Compound & Space group & Functional & Remark & Result & measured \\
\hline
IrInS & Pmn21 & GGA-PBEsol & without LO-TO splitting & highest zone-center phonon 413 cm-1 & - \\
HfTaS2Se2 & P2/m & r2SCAN+D3(BJ) & - & volume 22.1 Å³/atom & - \\
Pb4SnSTe4 & R-3m & GGA-PBEsol & - & shear modulus (Hill average) 28.49 GPa; Young's modulus (Hill average) 71.31 GPa; elastic constant C11 84.32 GPa; elastic constant C12 22.85 GPa; elastic constant C13 36.92 GPa & - \\
CdZn3Se3Te & #156 & GGA-PBEsol & doubtful & lattice thermal conductivity along the c axis at 300 K 5.530 W/(m K) & - \\
CsGeSb & #156 & MACE-MPA-0 (machine-learned potential) & without LO-TO splitting & highest zone-center phonon 186 cm-1 & - \\
Ti5Ta & #189 & HSE & - & volume 17.4 Å³/atom & - \\
TiNbAl4 & F-43m & HSE & without LO-TO splitting & highest zone-center phonon 568 cm-1 & - \\
BaSrHf2O6 & #146 & DFT-LDA & - & formation energy -3.70 eV/atom & - \\
BeOsSi & I4mm & mBJ & - & electron effective mass 0.55 m_e & - \\
Lu2AlGaW2O12 & P-3 & GGA-PBEsol & - & shear modulus (Hill average) 69.34 GPa; Young's modulus (Hill average) 167.4 GPa; elastic constant C11 235.1 GPa; elastic constant C12 74.36 GPa; elastic constant C13 33.61 GPa & - \\
Sr2Tl3GaP4 & Cm & GGA-PBEsol & doubtful: it relaxed to a cell whose proportions differ from the given one's by over 8% & highest zone-centre vibration of the computed cell 289.9 cm⁻¹; energy of mixing from SrGa2P2 and SrTl2P2 in the R-3m structure 10.12 meV/atom & - \\
Ga4Sn2TeS & #82 & HSEsol+SOC & - & electron effective mass 0.05 m_e & - \\
BaSn3Te4 & #65 & PET-MAD-S 1.6 (machine-learned potential) & without LO-TO splitting & highest zone-center phonon 122 cm-1 & - \\
Mg4Pd2SnGe & #187 & PET-MAD-S 1.6 (machine-learned potential) & - & volume 19.0 Å³/atom & - \\
LaCuS2 & #156 & PET-OMAD-S (machine-learned potential) & - & volume 21.6 Å³/atom & LaCuS2 (P21/c): volume = 20.70 Å³/atom (diffraction) \\
RuAl & #123 & r²SCAN & - & density of states within about 0.2 eV of the Fermi level 0.760 states/eV per atom; mean Fermi velocity 5.763 10⁵ m/s; Drude plasma energy (mean over directions) 8.020 eV; Drude plasma energy (in the basal plane) 7.998 eV; Drude plasma energy (along c) 8.063 eV; resistivity times mean free path, ρλ (mean over directions) 5.569 10⁻¹⁶ Ω m² & - \\